{"formula": "SrB4O7 (strontium tetraborate)", "sg": "#31", "xc": "r²SCAN0", "lattice constant a [Å]": 10.664, "lattice constant b [Å]": 4.403, "lattice constant c [Å]": 4.211, "observed": "a = 10.724, b = 4.447, c = 4.239 Å (diffraction, on the paper's own axes)"}
{"formula": "rock-salt baria", "sg": "#225", "xc": "HSEsol", "static dielectric constant": 58.3, "observed": "static permittivity 34 (dielectric measurement up to radio frequencies)"}
{"formula": "terbium iron garnet (TbIG)", "xc": "r²SCAN+U", "lattice constant a [Å]": 12.414, "observed": "a = 12.436 Å (garnet, 298 K)"}
{"formula": "orthorhombic Ag8SiS6", "xc": "rVV10", "remark": "it relaxed far from the starting structure", "formation energy [eV/atom]": -0.21}
{"formula": "CsCu2I3", "sg": "#63", "xc": "B3LYP", "remark": "it relaxed far from the starting structure", "lattice constant a [Å]": 11.420, "lattice constant b [Å]": 14.785, "lattice constant c [Å]": 5.952, "observed": "a = 10.505, b = 13.147, c = 6.072 Å (diffraction, on the paper's own axes)"}
{"formula": "LaSbS2Br2", "sg": "P21/c", "xc": "HSE06, corrected for spin-orbit coupling", "computed band gap [eV]": 3.09}
{"formula": "Cd3As2", "sg": "I41/acd", "xc": "revTPSS", "formation energy [eV/atom]": -0.03, "observed": "formation enthalpy -41.84 kJ/mol (tetragonal, 298 K)"}
{"formula": "LaB4 (lanthanum tetraboride)", "sg": "#127", "xc": "r²SCAN0", "formation energy [eV/atom]": -0.65}
{"formula": "Fe7C3", "sg": "Pnma", "xc": "r²SCANh", "spin moment of Fe [μB]": 2.70}
{"formula": "zinc-blende cadmium monosulfide", "xc": "HSEsol", "volume [Å³/atom]": 24.6, "observed": "volume 24.81 Å³/atom (diffraction)"}
{"formula": "Ba2BiInSe5", "sg": "#36", "xc": "optB88-vdW", "computed least direct gap [eV]": 1.09}
{"formula": "hafnium tin carbide MAX phase", "xc": "optB86b-vdW", "formation energy [eV/atom]": -0.82}
{"formula": "KSb", "sg": "#14", "xc": "RPBE", "formation energy [eV/atom]": -0.45, "observed": "formation enthalpy -83 kJ/mol, or -0.43 eV/atom (298 K, thermochemical tables)"}
{"formula": "Mn2SiO4", "sg": "Pnma", "xc": "r²SCANh", "Debye temperature [K]": 531, "observed": "Debye temperature 535 K (300 K, from elastic constants, derived from measured elastic moduli at T)"}
{"formula": "marcasite-type ruthenium diphosphide", "xc": "r²SCAN0", "computed least direct gap [eV]": 2.65}
{"formula": "rock-salt RbBr", "sg": "Fm-3m", "xc": "optB88-vdW", "volume [Å³/atom]": 40.4, "observed": "volume 40.65 Å³/atom (diffraction)"}